Calculated properties

formula & symmetry & case & method & remark & result & observed \\
\hline
GeSiO$_{4}$ & P6$_{3}$mc, hexagonal & - & DFT (PBEsol) & - & V/N 18.9 Å^3/atom & - \\
VTi$_{2}$HfO$_{8}$ & Cm, monoclinic & - & DFT (PBE) & - & shortest Hf–neighbor distance in the first coordination shell 1.985 Å; d$_{max}$ from Hf to its first coordination shell 2.311 Å & - \\
magnesium metasilicate & Cm, monoclinic & under an applied pressure of 10 GPa & MACE-MPA-0 (machine-learned potential) & - & V/N 9.4 Å^3/atom & MgSiO3 (Pbca) at ambient pressure: volume 10.39 Å³/atom (diffraction) \\
HgGa2S4 & Ama2 & - & r2SCAN meta-GGA & - & ΔE$_{f}$ -0.62 eV/atom & - \\
Si3CGe2 & Imm2 & +1.5% biaxial strain in the (001) plane & GFN1-xTB (tight binding) & - & density of states within about 0.2 eV of the Fermi energy 0.045 states/eV per atom; E(ε) − E(0) 3.808 meV/atom; average of the two in-plane principal stresses (tension taken as positive) 2.218 GPa & - \\
Hf$_{4}$CN$_{3}$ & Pm$\bar{3}$m, cubic & - & r2SCAN meta-GGA & - & density of states within about 0.2 eV of the Fermi energy 0.257 states/eV per atom & - \\
ZrSi2 & Cmcm & +3.6% biaxial strain in the (001) plane & PET-OMAD-S (machine-learned potential) & - & V/N 17.1 Å^3/atom & unstrained ZrSi2 (Cmcm): volume 16.71 Å³/atom (diffraction) \\
PbSi5 & P3m1 & +1.2% uniaxial strain along [0001] & DFT (PBEsol) & - & calculated energy band gap 0.00 eV & - \\
ZnAu$_{7}$ & P2/m, monoclinic & under uniaxial strain of -1.5% in the [010] direction & DFT (PBE) & - & calculated energy band gap 0.00 eV & - \\
face-centered cubic magnesium metal & - & - & DFT (PBE) & - & V/N 23.0 Å^3/atom & Mg (P63/mmc): volume 23.24 Å³/atom (diffraction) \\
IrLaSi$_{3}$ & I4mm, tetragonal & -1.5% (110) biaxial strain & DFT (PBEsol) & - & V/N 17.5 Å^3/atom & unstrained IrLaSi3 (I4mm): volume 17.99 Å³/atom (diffraction) \\
chromium diselenide & - & two-dimensional crystal, uniaxial strain ε$_{yy}$ = +2%, y in-plane and ⊥ shortest lattice vector & DFT-LDA & - & magnetization M 0.70 μB/atom & - \\
Sc$_{2}$GeSb$_{2}$Se$_{7}$ & P$\bar{3}$m1, trigonal & - & HSEsol & - & calculated energy band gap 0.67 eV & - \\
Zn$_{3}$HgS$_{2}$Te$_{2}$ & P3m1, trigonal & - & PET-MAD-S 1.6 (machine-learned potential) & - & ΔE$_{f}$ -0.57 eV/atom & - \\
chalcopyrite magnesium silicon arsenide & I$\bar{4}$2d, tetragonal & - & DFT-LDA & - & hole conductivity effective mass (directional harmonic mean) 0.222 mₑ; Voigt–Reuss–Hill shear modulus 28.10 GPa; VRH Young's modulus 73.73 GPa; stiffness matrix element C11 103.1 GPa; stiffness matrix element C12 46.81 GPa & - \\
AlSc$_{3}$N$_{4}$ & R$\bar{3}$m, rhombohedral & -1.5% [11$\bar{2}$0] uniaxial strain, lateral dimensions fixed & DFT (PBE) & doubtful: the gap is so narrow that the bands may be inverted & average electron effective mass 0.28 mₑ & - \\